Relaxed structures from a DFT study of interstitial P in PbZrO3 (Pbam)

They can include metastable forms and reference structures, such as a clean host or a free molecule. Learned potentials proposed many of the starting structures, and made any amorphous part.

A periodic cell (O48PPb16Zr16, charge +3), relaxed in r2SCAN with forces of up to 0.14 eV/Å left:
81
Lattice="-5.9157 0 8.2202 5.9157 0 8.2202 0 11.8259 0" pbc="T T T"
P -1.051 10.646 1.565
O 0.066 2.921 1.747
Zr 1.437 4.485 2.07
O 0.148 6.103 2.096
O -0.004 11.705 2.119
O -0.51 9.306 2.184
O -1.399 1.723 4.078
O 1.611 4.038 4.085
Pb 1.75 7.485 4.138
O -1.688 7.605 4.11
O 1.595 10.08 4.078
Pb 1.211 1.541 4.332
Pb -1.825 4.476 4.264
Pb -1.555 10.195 4.622
O 2.917 5.894 5.725
O -3.01 5.913 5.836
O -0.11 11.726 5.846
O 2.65 0.36 5.947
O -0.081 5.816 5.998
Zr 4.323 1.579 6.149
Zr 1.415 4.462 6.148
Zr 1.461 10.38 6.084
O -2.983 11.816 6.067
Zr -1.557 1.476 6.158
Zr -1.431 7.318 6.191
O -3.063 8.78 6.23
O -0.17 8.971 6.243
O 0.275 2.7 6.262
O 3.198 3.224 6.329
O 2.666 8.616 6.303
Zr -4.437 10.33 6.251
O -2.773 3.097 6.392
Pb 4.293 10.455 7.289
O -1.158 1.119 8.193
O 4.585 1.185 8.197
Pb -4.76 1.518 8.151
Pb 1.24 1.503 8.235
Pb 4.143 4.5 8.205
O -4.165 4.798 8.212
O 1.76 4.782 8.193
O -1.801 7.098 8.219
O 4.099 7.068 8.197
Pb -4.219 7.383 8.202
Pb 1.678 7.42 8.164
Pb -1.224 10.45 8.213
O 1.277 10.62 8.199
Pb -1.79 4.372 8.279
O -4.538 10.451 8.272
O 0.043 2.969 9.941
O 2.924 2.919 10.007
O -2.899 2.952 9.955
O -3.259 8.561 10.098
O 2.647 8.565 10.072
O -0.28 9.126 10.135
Zr 1.487 10.253 10.25
Zr -1.46 1.55 10.259
Zr 4.422 1.702 10.261
Zr 1.392 4.455 10.283
Zr -1.436 7.326 10.274
Zr 4.381 7.273 10.3
Zr -4.116 10.344 10.288
O -2.6 11.61 10.34
O 0.108 6.036 10.419
O 3.517 11.283 10.381
O 0.284 0.146 10.536
O 3.097 5.734 10.565
O -2.842 5.79 10.589
Pb -1.138 10.303 12.156
O -1.265 1.778 12.317
O 1.602 4.074 12.329
O -1.656 7.767 12.301
O 1.401 10.057 12.322
Pb 1.172 1.462 12.442
Pb -1.771 4.483 12.383
Pb 1.745 7.466 12.401
O -0.121 5.807 14.238
O -0.031 11.814 14.188
Zr -1.477 7.332 14.348
Zr 1.392 4.452 14.387
O -0.124 8.889 14.535
O 0.202 2.786 14.621

A periodic cell (O96PPb32Zr32, charge +3), relaxed in r2SCAN:
161
Lattice="0 11.8259 -8.2202 0 -11.8259 -8.2202 -11.8314 0 -8.2202" pbc="T T T"
O -11.526 0.174 -22.345
O -10.447 -1.81 -20.565
Pb -10.651 1.462 -20.476
O -10.276 4.083 -20.549
Pb -7.166 -1.589 -20.069
O -11.766 0.02 -18.859
O -5.892 -0.035 -18.673
O -11.829 -5.902 -18.629
O -8.817 -0.045 -18.608
O -11.771 5.962 -18.587
Zr -10.427 -7.365 -18.486
Zr -10.293 -1.468 -18.477
Zr -7.437 1.458 -18.487
Zr -10.428 4.437 -18.508
O -5.633 2.742 -18.379
O -9.047 -3.097 -18.292
O -6.111 -2.828 -18.286
O -8.684 3.062 -18.276
O -11.664 2.823 -18.209
Pb -7.659 -7.335 -16.452
O -1.133 1.082 -16.452
O -7.679 7.085 -16.459
Pb -10.168 7.372 -16.504
Pb -10.597 -10.313 -16.37
O -10.019 -7.05 -16.445
O -7.692 -4.804 -16.44
Pb -10.086 -4.375 -16.417
Pb -7.044 -1.474 -16.384
O -4.653 -1.251 -16.417
O -10.645 -1.187 -16.443
O -7.091 1.247 -16.431
Pb -10.607 1.529 -16.431
Pb -4.676 1.535 -16.4
Pb -7.705 4.343 -16.443
O -10.014 4.785 -16.447
O -11.748 -8.879 -14.741
O -11.701 2.888 -14.715
O -2.81 3.018 -14.652
O -8.838 -8.863 -14.561
O -3.178 -3.158 -14.566
O -9.066 -3.133 -14.621
O -0.225 -2.755 -14.624
O -8.739 3.036 -14.641
O -9.162 8.602 -14.617
O -6.144 -2.779 -14.525
O -5.71 2.835 -14.545
Zr -7.366 -10.13 -14.4
Zr -10.423 -7.358 -14.37
Zr -4.428 -7.364 -14.378
Zr -7.333 -4.498 -14.371
Zr -10.292 -1.473 -14.398
Zr -4.279 -1.436 -14.368
Zr -7.453 1.476 -14.389
Zr -1.464 1.488 -14.38
Zr -10.412 4.438 -14.37
Zr -4.504 4.505 -14.395
Zr -7.459 7.306 -14.379
Zr -10.382 10.233 -14.407
O -11.806 -5.874 -14.302
O -2.788 -0.082 -14.277
O -11.748 5.982 -14.273
O -6.439 9.319 -14.342
O -8.309 11.291 -14.312
O -5.843 -5.89 -14.228
O -8.771 -0.085 -14.223
O -5.796 6.096 -14.235
O -8.775 -6.025 -14.052
O -5.849 0.015 -14.132
O -2.876 -5.98 -14.014
O -11.756 0.034 -14.004
O -8.787 5.834 -14.044
O -2.877 5.815 -14.003
Pb -7.04 -1.559 -12.629
O -7.162 -10.189 -12.355
O -10.483 -1.867 -12.352
Pb -4.758 1.623 -12.417
Pb -1.768 4.494 -12.354
Pb -4.112 7.397 -12.366
O -4.213 -7.835 -12.334
Pb -1.755 -7.37 -12.29
Pb -7.71 -7.336 -12.277
Pb -10.062 -4.357 -12.269
Pb -4.117 -4.352 -12.318
O -7.555 -4.115 -12.347
O -1.583 -4.08 -12.341
O -4.578 -1.772 -12.326
Pb -10.58 1.451 -12.253
O -7.151 1.796 -12.329
O -1.252 1.798 -12.329
O -10.21 4.128 -12.334
O -4.282 4.058 -12.33
Pb -10.069 7.415 -12.263
O -7.559 7.708 -12.315
O -4.576 10.07 -12.315
Pb -1.177 -1.541 -12.199
Pb -7.711 4.461 -12.243
Pb -4.663 -10.25 -12.073
O -8.814 -6.025 -10.671
O -2.933 -5.947 -10.67
O -9.114 0.293 -10.579
O -2.901 5.843 -10.633
O -8.885 5.932 -10.638
O -5.939 -5.993 -10.51
O -2.855 -0.097 -10.385
O -5.96 5.842 -10.406
Zr -1.494 -10.33 -10.273
Zr -4.447 -7.355 -10.265
Zr -7.342 -4.536 -10.295
Zr -1.43 -4.455 -10.268
Zr -10.361 -1.459 -10.314
Zr -4.35 -1.476 -10.25
O -5.923 -0.031 -10.316
Zr -1.52 1.462 -10.265
Zr -7.504 1.569 -10.287
Zr -4.461 4.462 -10.265
Zr -7.338 7.335 -10.266
Zr -1.42 7.391 -10.277
Zr -4.309 10.366 -10.267
O -9.213 -3.287 -10.205
O -3.168 -3.171 -10.207
O -6.023 -2.955 -10.098
O -0.221 -2.773 -10.146
O -11.587 2.779 -10.054
O -8.61 3.243 -10.14
O -0.198 9.039 -10.05
O -2.752 -8.748 -9.997
O -5.715 2.816 -10.043
O -2.843 2.984 -9.954
O -3.133 8.707 -10.046
Pb -7.518 -1.422 -9.232
Pb -4.717 1.525 -8.381
Pb -4.215 -4.253 -8.275
O -10.572 -1.166 -8.252
Pb -1.263 10.353 -8.258
O -4.185 -7.067 -8.221
O -1.822 -4.654 -8.219
O -4.413 -1.559 -8.158
Pb -1.225 -1.457 -8.243
O -1.146 1.059 -8.223
O -7.289 1.257 -8.231
Pb -1.738 4.384 -8.229
O -4.148 4.803 -8.216
O -1.791 7.075 -8.212
Pb -4.164 7.457 -8.2
Pb -1.744 -7.449 -8.133
P -6.992 -1.166 -6.725
O -2.812 3.027 -6.504
O -0.219 -2.784 -6.366
O -5.755 2.848 -6.438
Zr -1.397 -4.44 -6.165
O -3.257 -3.266 -6.201
O -5.916 -0.128 -6.186
Zr -1.48 1.52 -6.156
Zr -1.419 7.357 -6.162
Zr -4.149 -1.477 -6.112
O -2.79 -0.086 -6.005
Pb -1.145 -1.444 -4.167
O -1.592 -4.152 -4.102
O -1.395 1.849 -4.113
O -0.038 -0.045 -2.495
O -2.947 0.033 -2.175

A periodic cell (O48PPb16Zr16, charge +3), relaxed in r2SCAN with forces of up to 0.16 eV/Å left:
81
Lattice="-5.9157 0 8.2202 5.9157 0 8.2202 0 11.8259 0" pbc="T T T"
P 0.273 0.338 0.497
O 0.073 2.889 1.653
O -0.152 8.962 1.896
O 0.025 0.054 2.038
Zr 1.378 4.421 2.076
Zr -1.416 7.332 2.112
O 0.002 5.911 2.205
O -1.269 1.775 4.104
O 1.596 4.064 4.12
Pb 1.758 7.233 4.139
O -1.701 7.777 4.138
O 1.332 10.092 4.106
Pb -1.208 10.202 4.239
Pb 1.293 1.52 4.341
Pb -1.689 4.482 4.337
O -3.036 6.019 5.791
O 2.884 5.957 5.826
O -0.028 11.809 5.814
O 2.912 0.087 5.989
O -0.118 5.801 6.003
O -2.588 3.249 6.109
O -3.001 0.044 6.172
Zr -1.478 1.44 6.184
Zr 1.469 4.431 6.201
Zr -1.45 7.392 6.2
Zr 1.526 10.383 6.199
O 0.309 2.714 6.295
O -0.215 9.036 6.298
O 2.804 8.796 6.403
O 3.194 3.072 6.493
O -3.108 8.821 6.543
Pb -3.931 2.087 8.089
O -1.101 1.168 8.233
Pb 4.271 4.381 8.202
O -4.071 4.727 8.213
O 1.698 4.79 8.214
O -1.772 6.962 8.217
O 4.177 7.235 8.223
Pb -4.204 7.332 8.178
Pb 4.282 9.803 8.2
Pb -1.26 10.316 8.244
O 1.207 10.697 8.233
O -5.082 10.753 8.247
O 4.726 0.734 8.252
Pb 1.297 1.506 8.258
Pb -1.6 4.537 8.285
Pb 1.737 7.331 8.317
O 3.104 3.121 9.936
O -3.084 8.736 9.905
O 2.823 8.819 10.037
O -0.144 8.965 10.049
O 0.219 2.75 10.117
O -2.719 3.137 10.209
O -2.975 11.768 10.242
Zr -1.518 1.411 10.285
Zr 1.416 4.432 10.28
O -0.141 5.793 10.338
Zr -1.43 7.389 10.286
Zr 1.513 10.376 10.295
Zr 4.281 1.603 10.406
Zr -4.332 10.185 10.376
O 2.85 0.134 10.47
O 2.833 6.035 10.53
O -3.028 5.948 10.653
O -0.046 11.789 10.735
Pb -1.771 4.387 12.161
Pb 1.207 1.441 12.265
O -1.382 1.83 12.349
O 1.554 4.154 12.312
Pb 1.76 7.356 12.285
O -1.666 7.735 12.309
O 1.43 9.991 12.355
Pb -1.214 10.357 12.405
O -0.007 11.814 13.944
Zr -1.459 1.476 14.331
Zr 1.415 4.481 14.319
O -0.029 5.886 14.304
Zr -1.436 7.336 14.319
Zr 1.494 10.344 14.332
O -0.176 8.97 14.561
O 0.231 2.812 14.747

A periodic cell (O48PPb16Zr16, charge +5), relaxed in r2SCAN with forces of up to 0.29 eV/Å left:
81
Lattice="-5.9157 0 8.2202 5.9157 0 8.2202 0 11.8259 0" pbc="T T T"
O -0.271 3.303 1.913
O -0.193 9.026 1.855
O -0.302 5.615 1.995
Zr -1.497 1.313 2.095
O 0.159 0.179 2.35
Pb 1.812 7.583 4.045
O -1.353 1.747 4.12
O 1.649 4.139 4.085
O -1.722 7.65 4.063
O 1.329 10.018 4.086
Pb 1.216 1.438 4.249
Pb -1.128 10.276 4.234
Pb -1.78 4.31 4.625
O 0.05 0.009 5.798
O -2.933 5.863 5.939
O 2.958 0.002 6.023
O 3.05 5.799 5.971
O -0.086 5.86 6.031
Zr 4.391 1.437 6.149
Zr 1.349 4.443 6.132
Zr -1.444 7.401 6.149
Zr -4.394 10.35 6.126
O -2.9 11.748 6.14
Zr -1.521 1.389 6.165
O -0.24 9.055 6.246
Zr 1.546 10.356 6.177
O 0.169 2.8 6.323
O -2.761 3.092 6.331
O 3.143 3.099 6.268
O -3.212 8.657 6.316
O 2.692 8.659 6.276
Pb 4.184 4.641 7.517
Pb -4.727 1.367 7.977
Pb 1.682 7.36 8.123
O -1.111 1.114 8.225
O 4.739 1.146 8.236
Pb 1.227 1.515 8.187
Pb -1.749 4.468 8.164
O -4.136 4.73 8.211
O 1.715 4.707 8.195
O -1.753 7.144 8.209
O 4.088 7.181 8.191
Pb -4.155 7.436 8.214
Pb -1.264 10.325 8.211
Pb 4.713 10.35 8.164
O 1.171 10.615 8.212
O -4.749 10.678 8.215
O 0.249 2.79 10.078
O -2.822 3.024 10.07
O 3.35 3.257 10.106
P 4.491 4.429 10.071
O 2.629 8.549 10.116
O -3.188 8.712 10.101
O -0.286 9.11 10.149
Zr 4.42 7.541 10.221
Zr -1.501 1.438 10.258
Zr -4.29 4.431 10.259
Zr 1.354 4.453 10.259
Zr -1.408 7.396 10.252
Zr 1.52 10.34 10.256
Zr -4.361 10.393 10.253
O 3.332 5.53 10.366
O 0.093 6.005 10.357
O -2.786 11.69 10.41
O 2.961 11.799 10.367
O -2.995 5.945 10.517
O 0.082 0.021 10.661
Pb -1.24 10.35 12.117
Pb 1.168 1.493 12.271
O -1.288 1.814 12.317
O 1.641 4.208 12.317
Pb -1.787 4.336 12.345
O -1.701 7.714 12.309
O 1.371 9.97 12.324
Pb 1.767 7.547 12.416
O 0.158 0.169 14.162
Zr -1.448 7.511 14.346
Zr 1.363 4.48 14.378
O -0.104 5.901 14.385
O -0.193 9.061 14.594
O 0.041 2.965 14.657

A periodic cell (O48PPb16Zr16, charge +4, atomic moments summing to 0.8 μB), relaxed in r2SCAN with forces of up to 0.24 eV/Å left:
81
Lattice="-5.9157 0 8.2202 5.9157 0 8.2202 0 11.8259 0" pbc="T T T"
O 0.23 2.714 1.836
O -0.139 8.924 1.808
Zr -1.428 7.346 2.04
Zr -1.465 1.493 2.078
Zr 1.442 4.401 2.16
O -0.11 5.78 2.217
O -0.051 11.762 2.452
Pb 1.807 7.442 3.977
Pb 1.232 1.433 4.057
O -1.204 1.918 4.121
O -1.622 7.692 4.115
O 1.276 9.957 4.12
Pb -1.163 10.285 4.083
O 1.156 4.023 4.196
Pb -1.377 4.501 4.237
O 2.854 6.012 5.772
O -3.064 0.041 5.864
O -0.071 11.812 5.864
Zr -1.638 1.361 5.985
O -3.046 5.933 5.992
O 2.91 0.059 6.096
O -0.162 5.748 6.106
Zr -1.387 7.405 6.133
Zr 1.55 10.327 6.127
O -2.76 3.091 6.192
Zr 1.598 4.538 6.178
Zr -4.422 10.348 6.168
O 3.124 3.085 6.335
O -3.115 8.76 6.312
O 2.867 8.802 6.428
O -0.124 8.971 6.444
O 0.212 2.804 6.884
Pb 2.011 1.108 8.221
O 4.569 1.201 8.219
O -1.384 1.547 8.224
Pb -4.571 1.76 8.219
P -0.538 2.87 8.225
O -4.361 4.402 8.221
Pb 4.34 4.4 8.212
Pb -2.118 4.928 8.163
O 1.836 4.851 8.219
O 4.152 6.976 8.217
O -1.736 7.288 8.218
Pb 1.755 7.477 8.212
Pb -4.232 7.663 8.208
Pb -1.126 10.191 8.223
Pb 4.687 10.23 8.207
O -4.653 10.526 8.217
O 1.248 10.648 8.22
O 0.206 2.808 9.566
O 2.85 8.781 10.021
O -0.135 8.974 10
O 3.119 3.074 10.095
O -3.124 8.75 10.127
O 2.918 0.049 10.346
O -2.77 3.073 10.279
Zr 1.604 4.538 10.257
Zr -1.388 7.386 10.296
Zr -4.425 10.34 10.267
Zr 1.551 10.323 10.308
O -0.143 5.756 10.352
Zr -1.639 1.351 10.456
O -3.038 5.932 10.477
O -3.057 0.022 10.576
O -0.063 11.813 10.572
O 2.871 5.998 10.673
O 1.161 4.011 12.24
Pb -1.401 4.488 12.171
O -1.194 1.909 12.318
O -1.62 7.694 12.32
O 1.279 9.955 12.318
Pb -1.164 10.269 12.345
Pb 1.232 1.423 12.367
Pb 1.811 7.452 12.439
O -0.058 11.754 13.994
O -0.127 5.766 14.231
Zr 1.422 4.397 14.26
Zr -1.465 1.49 14.358
Zr -1.433 7.345 14.388
O 0.235 2.707 14.607
O -0.129 8.913 14.63

A periodic cell (O48PPb16Zr16, charge +5), relaxed in HSE06:
81
Lattice="-5.9157 0 8.2202 5.9157 0 8.2202 0 11.8259 0" pbc="T T T"
O 0.051 8.864 1.788
O 0.258 2.751 1.962
O -0.066 5.857 2.033
Zr 1.454 10.49 2.046
Zr 1.438 4.471 2.061
Zr -1.435 7.443 2.087
O -0.023 11.744 2.386
Pb -1.86 4.288 3.859
Pb 1.165 1.659 4.037
O -1.305 1.664 4.081
O 1.688 4.059 4.085
O -1.517 7.839 4.123
O 1.622 9.998 4.062
Pb -1.482 10.631 4.118
Pb 1.716 7.431 4.201
O -2.905 5.769 5.755
O 3.03 5.852 5.855
O 0.161 5.97 5.935
Zr -1.447 7.002 5.874
O 0.006 11.682 6.031
O 3.197 11.721 5.997
Zr -1.533 1.539 6.106
Zr 1.487 4.432 6.116
Zr 4.397 7.431 6.132
Zr 1.696 10.516 6.075
O -2.827 11.738 6.082
O 0.213 2.81 6.224
O -2.849 3.029 6.329
O 2.591 8.637 6.312
O 3.133 3.045 6.372
O -3.357 8.655 6.814
O -0.978 8.793 7.146
P -2.301 8.467 7.901
O 4.782 1.165 8.2
Pb -4.65 1.591 8.202
O -1.206 1.577 8.211
Pb 1.275 1.892 8.2
Pb -1.812 4.186 8.159
O 1.672 4.455 8.207
Pb 4.106 4.459 8.178
O -4.212 4.644 8.197
Pb -4.958 7.014 8.24
O -2.05 6.968 8.19
O 4.306 7.256 8.197
O 1.37 10.308 8.195
Pb 4.722 10.312 8.233
O -4.804 10.803 8.195
Pb 1.668 7.76 8.284
Pb -0.938 11.021 8.257
O -2.634 9.059 9.271
O 3.194 3.097 10.107
O -2.726 3.194 10.095
O 2.849 8.742 10.124
Zr 4.422 1.465 10.193
O 0.256 2.808 10.155
O -2.961 0.085 10.314
Zr -1.552 1.548 10.327
Zr 1.406 4.51 10.266
O 0.066 8.746 10.34
Zr 1.559 10.414 10.302
Zr -1.408 7.298 10.405
O -0.09 5.857 10.484
O 2.949 5.931 10.536
O 0.019 11.8 10.475
O 3.051 11.784 10.468
O -3.068 6.039 10.646
Pb 1.577 7.609 12.038
Pb 1.203 1.603 12.184
O -1.311 1.84 12.317
O 1.641 4.076 12.289
Pb -1.802 4.408 12.311
O -1.775 7.814 12.294
O 1.65 10.013 12.369
Pb -1.25 10.426 12.394
O 0.084 0.077 13.936
Zr 1.394 4.448 14.311
Zr -1.448 1.541 14.378
O 0.04 6.024 14.359
O -0.286 9.124 14.441
Zr 1.434 10.513 14.386
O 0.155 2.873 14.572

A periodic cell (O48PPb16Zr16, charge +4, net moment 1 μB), relaxed in HSE06:
81
Lattice="-5.9157 0 8.2202 5.9157 0 8.2202 0 11.8259 0" pbc="T T T"
O -0.123 8.961 1.901
O 0.208 2.755 1.98
Zr 1.337 4.528 2.001
Zr -1.429 7.357 2.046
O -0.116 11.789 2.22
O -0.104 5.838 2.361
Pb 1.534 1.511 3.869
Pb -1.084 10.22 3.903
O 1.768 4.003 4.029
Pb -1.766 4.505 4.026
O -1.788 1.818 4.144
Pb 1.819 7.334 4.079
O -1.617 7.742 4.118
O 1.304 10.103 4.09
O 2.905 5.96 5.759
O -3.048 5.977 5.863
O -0.133 11.654 5.93
Zr -1.295 1.355 6.008
O 2.793 0.149 6.14
O -3.135 0.222 6.056
Zr 4.377 1.488 6.083
Zr 1.456 4.354 6.088
O -0.048 5.835 6.117
Zr -1.397 7.399 6.12
Zr 1.554 10.328 6.145
O 0.129 2.806 6.22
Zr -4.294 10.368 6.163
O 3.182 3.192 6.338
O -3.009 8.836 6.423
O 2.885 8.817 6.399
O -0.038 8.877 6.492
O -2.78 3.118 6.866
Pb -5.14 1.105 8.221
Pb 1.761 1.241 8.217
O -1.659 1.423 8.218
O 4.329 1.457 8.218
P -2.894 2.387 8.218
Pb 4.15 4.279 8.218
O 1.605 4.637 8.217
O -4.545 4.789 8.218
Pb -0.953 4.835 8.217
O -1.703 7.09 8.218
O 4.24 7.141 8.219
Pb -4.058 7.474 8.219
Pb 1.758 7.496 8.22
Pb -1.111 10.141 8.22
Pb 4.714 10.077 8.22
O -4.673 10.572 8.218
O 1.277 10.684 8.218
O -2.78 3.119 9.569
O -0.037 8.875 9.942
O -3.004 8.84 10.012
O 2.886 8.819 10.036
O 3.182 3.193 10.097
O 0.131 2.804 10.213
O 2.791 0.15 10.298
Zr 1.456 4.353 10.348
O -0.051 5.831 10.314
Zr -1.398 7.397 10.317
Zr 1.554 10.328 10.292
Zr -4.293 10.369 10.273
O -3.136 0.224 10.379
Zr -1.295 1.355 10.428
Zr 4.375 1.489 10.354
O -0.135 11.652 10.506
O -3.051 5.982 10.573
O 2.904 5.961 10.676
O -1.786 1.817 12.292
O -1.613 7.741 12.319
O 1.303 10.101 12.346
O 1.766 4.003 12.406
Pb -1.766 4.506 12.412
Pb 1.82 7.334 12.362
Pb -1.085 10.22 12.533
Pb 1.533 1.508 12.571
O -0.103 5.839 14.076
O -0.115 11.789 14.214
Zr 1.337 4.527 14.435
Zr -1.428 7.358 14.391
O 0.209 2.754 14.456
O -0.124 8.961 14.535

A periodic cell (O48PPb16Zr16, charge +3), relaxed in HSE06 with forces of up to 0.12 eV/Å left:
81
Lattice="-5.9157 0 8.2202 5.9157 0 8.2202 0 11.8259 0" pbc="T T T"
O -0.124 8.947 1.912
O 0.208 2.749 1.981
Zr 1.363 4.52 1.989
Zr -1.425 7.342 2.052
O -0.095 5.827 2.343
O -0.158 11.75 2.315
Pb 1.528 1.514 3.879
Pb -1.096 10.243 3.93
O 1.767 4.018 4.017
Pb -1.76 4.46 3.989
O -1.789 1.799 4.138
Pb 1.826 7.326 4.053
O -1.612 7.714 4.117
O 1.304 10.083 4.101
O 2.896 5.98 5.769
O -3.054 5.994 5.883
O -0.15 11.657 5.939
Zr -1.304 1.376 6.021
O -3.157 0.23 6.077
O 2.768 0.16 6.116
Zr 4.372 1.472 6.108
Zr 1.465 4.367 6.077
O -0.036 5.838 6.127
Zr -1.393 7.39 6.118
Zr 1.552 10.329 6.144
O 0.164 2.798 6.164
O 3.225 3.244 6.237
Zr -4.306 10.366 6.162
O -3.009 8.832 6.379
O 2.892 8.831 6.418
O -0.039 8.877 6.497
O -2.698 3.171 6.862
Pb -5.126 1.113 8.222
Pb 1.703 1.26 8.216
O -1.612 1.462 8.217
O 4.064 1.577 8.218
P -2.911 2.399 8.216
Pb 4.138 4.233 8.218
O 1.645 4.55 8.217
O -4.534 4.787 8.218
Pb -0.964 4.838 8.217
O -1.709 7.1 8.218
O 4.249 7.163 8.219
Pb -4.058 7.514 8.216
Pb 1.775 7.516 8.221
Pb 4.743 10.053 8.22
Pb -1.107 10.151 8.22
O -4.632 10.436 8.218
O 1.277 10.669 8.218
O -2.697 3.171 9.57
O -0.039 8.876 9.939
O 2.893 8.832 10.017
O -3.007 8.833 10.055
O 3.225 3.244 10.199
O 2.767 0.16 10.323
Zr 4.37 1.472 10.328
O 0.163 2.797 10.27
O -0.038 5.835 10.305
Zr -1.394 7.389 10.319
Zr 1.552 10.329 10.292
Zr -4.306 10.365 10.275
O -3.159 0.232 10.357
Zr -1.305 1.377 10.414
Zr 1.465 4.366 10.359
O -0.152 11.656 10.495
O -3.055 5.996 10.555
O 2.894 5.981 10.666
O -1.787 1.796 12.298
O -1.61 7.715 12.32
O 1.302 10.083 12.335
O 1.766 4.019 12.418
Pb 1.828 7.327 12.386
Pb -1.76 4.462 12.451
Pb -1.095 10.243 12.504
Pb 1.527 1.511 12.561
O -0.095 5.828 14.095
O -0.156 11.751 14.123
Zr 1.362 4.519 14.447
Zr -1.425 7.345 14.385
O 0.209 2.748 14.457
O -0.124 8.947 14.524

A periodic cell (O48PPb16Zr16, charge +2, net moment 1 μB), relaxed in HSE06 with forces of up to 0.15 eV/Å left:
81
Lattice="-5.9157 0 8.2202 5.9157 0 8.2202 0 11.8259 0" pbc="T T T"
O -0.09 8.896 1.842
O 0.266 2.738 1.944
Zr 1.439 4.44 2.014
Zr -1.383 7.272 2.011
O -0.054 5.79 2.182
O -0.001 11.769 2.218
Pb -1.484 10.203 3.363
Pb 1.13 1.639 3.96
Pb -1.83 4.383 3.984
O -1.274 1.729 4.089
O 1.637 4.037 4.089
Pb 1.858 7.351 4.117
O -1.654 7.653 4.06
O 1.494 10.062 4.113
O -2.975 5.861 5.722
O 2.947 5.888 5.77
O -0.208 11.522 5.947
O -3.164 0.328 6.011
O 0.009 5.866 6.013
Zr 4.419 1.477 6.139
Zr 1.433 4.415 6.143
Zr -1.507 7.186 6.107
P -1.236 10.305 6.092
Zr 1.737 10.339 6.137
Zr -4.205 10.379 6.122
O 3.014 11.819 6.078
Zr -1.565 1.6 6.16
O -0.266 9.04 6.229
O 0.279 2.704 6.304
O 3.211 3.103 6.319
O -2.698 3.188 6.323
O -3.199 8.571 6.346
O 2.811 8.687 6.361
Pb 4.894 10.334 8.008
O -1.204 1.228 8.185
O 4.773 1.273 8.187
Pb -4.657 1.436 8.204
Pb 1.167 1.494 8.236
Pb 4.14 4.341 8.182
O -4.143 4.663 8.189
O 1.795 4.679 8.187
O -1.771 7.001 8.187
O 4.159 7.035 8.182
Pb -4.136 7.528 8.229
O -4.602 10.544 8.165
O 1.267 10.522 8.152
Pb -1.747 4.397 8.276
Pb 1.828 7.431 8.259
Pb -1.435 10.439 8.84
O 0.207 2.783 10
O -3.039 8.787 9.978
O -2.743 3.104 10.085
O 3.192 3.101 10.059
O 2.871 8.772 10.066
O -0.058 8.854 10.133
Zr 4.394 1.466 10.218
Zr 1.515 10.351 10.161
O -2.947 0.013 10.258
Zr -1.5 1.521 10.293
Zr 1.413 4.419 10.253
Zr -1.398 7.32 10.262
Zr -4.38 10.355 10.344
O 2.966 11.823 10.334
O -0.058 5.804 10.36
O -0.059 11.72 10.428
O 2.912 5.924 10.547
O -3.001 5.918 10.612
O -1.285 1.724 12.313
O 1.657 4.026 12.287
Pb -1.818 4.437 12.338
Pb 1.825 7.426 12.264
O -1.643 7.658 12.308
O 1.452 10.091 12.302
Pb 1.225 1.502 12.443
Pb -1.007 10.273 12.462
O -0.022 11.692 14.14
O -0.023 5.83 14.206
Zr -1.379 7.318 14.347
Zr 1.427 4.426 14.358
O 0.306 2.707 14.467
O -0.131 8.956 14.478

A periodic cell (O48PPb16Zr16, charge +1), relaxed in HSE06 with forces of up to 0.17 eV/Å left:
81
Lattice="-5.9157 0 8.2202 5.9157 0 8.2202 0 11.8259 0" pbc="T T T"
O 0.118 2.861 1.766
O -0.248 9.069 1.86
Zr -1.421 7.402 2.024
O 0.077 6.036 2.084
O 0.046 0.048 2.377
Pb -1.381 4.31 3.494
Pb -1.127 10.333 4.006
Pb 1.152 1.517 4.082
O -1.292 1.829 4.075
O 1.366 4.214 4.106
O -1.66 7.677 4.115
O 1.295 9.99 4.098
Pb 1.725 7.386 4.224
O 0.007 11.818 5.738
O 2.955 5.828 5.883
O -2.747 5.674 5.958
O 0.234 6.327 6.018
O -2.958 11.815 6.029
O 2.96 11.799 6.006
Zr -1.459 1.334 6.144
P -1.659 4.451 6.128
Zr 4.334 1.446 6.157
Zr 1.192 4.498 6.154
Zr -1.405 7.545 6.191
Zr -4.387 10.365 6.172
Zr 1.526 10.364 6.163
O 3.074 3.085 6.285
O -2.671 3.166 6.286
O -3.214 8.673 6.347
O 2.676 8.679 6.296
O 0.247 2.67 6.409
O -0.267 9.144 6.373
Pb 3.973 4.422 8.079
O -1.213 1.124 8.224
O 4.707 1.142 8.2
O -4.171 4.682 8.192
O 1.627 4.711 8.194
O -1.742 7.132 8.232
O 4.092 7.196 8.213
Pb 1.697 7.385 8.24
Pb 4.737 10.295 8.207
O -4.747 10.626 8.219
O 1.182 10.62 8.221
Pb -4.767 1.575 8.272
Pb 1.19 1.625 8.283
Pb -4.136 7.428 8.275
Pb -1.214 10.345 8.314
Pb -1.502 4.567 8.819
O 0.108 2.878 10.028
O 3.012 2.987 10.015
O -3.159 8.732 10.026
O -0.222 9.057 10.117
Zr 4.35 1.419 10.244
O -2.946 2.937 10.232
Zr -4.463 4.467 10.195
O 2.698 8.698 10.195
Zr -1.566 1.456 10.295
O 0.033 5.995 10.339
Zr -1.449 7.453 10.336
Zr -4.372 10.361 10.282
Zr 1.526 10.388 10.265
Zr 1.447 4.472 10.38
O -2.889 11.737 10.416
O 3.018 11.748 10.427
O 2.95 5.917 10.472
O 0.04 0.032 10.645
O -2.93 5.872 10.578
Pb 1.838 7.55 12.186
O -1.294 1.78 12.346
O 1.319 9.991 12.34
Pb 1.097 1.477 12.355
O 1.465 4.16 12.365
O -1.628 7.697 12.352
Pb -1.134 10.38 12.352
Pb -1.927 4.423 12.488
O 0.003 0.006 14.031
O -0.048 5.929 14.323
Zr 1.27 4.47 14.389
Zr -1.46 7.423 14.39
O 0.156 2.832 14.633
O -0.239 9.036 14.589
